r²SCAN gives orthorhombic TlCaBr₃ [Cmcm] a net spin moment of 0.00 μB per atom.
HSE06 predicts that rhombohedral B₂C₂O₇ [R32] has a theoretical E_g (direct) of 6.71 eV.
r²SCAN+rVV10 predicts that BiBr [P63/mmc] has an average volume per atom of 52.8 Å^3/atom. In the lab, BiBr (C2/m) shows a volume of 33.90 Å³/atom (diffraction).
anisotropic Eliashberg theory in r²SCAN gives Ca4Rh3H12 [Im-3m] an anisotropic Eliashberg T_c (r2SCAN) of 0.0 K.
HSE06 with spin-orbit coupling gives Cs2PbGeBr6 [P4mm] a uniaxial spin fraction at the CB edge (HSE06) of 51 %, a HSE06 spin splitting at the conduction band minimum of 0.000 meV, a HSE06+SOC band gap of 0.84 eV, a uniaxial share of the spin texture around the valence band maximum, calculated with HSE06 of 50 %, a VB-edge spin splitting Δ_v from HSE06 of 0.000 meV and a Rashba spin-orbit coupling parameter at the bottom of the conduction band in HSE06 of 0.20 eV Å.
r²SCAN gives monoclinic KTe₂O₆ [C2/m] a heavier-carrier mean m* of 5.49 mₑ and a heavier-to-lighter carrier mean effective mass ratio of 4.50.
PBEsol gives orthorhombic Re₃Ru [Imm2] a ρ(300 K) of 14.4 μΩ cm.
r²SCAN+rVV10 gives triclinic K₂Au₂SnS₄ [P-1] a ρ of 5.02 g/cm^3, a decomposition energy (negative if stable) of -14 meV/atom and a cohesive energy of 3.59 eV per atom. In experiments on it, the density is 4.941 g/cm³ (triclinic, X-ray density from lattice parameters).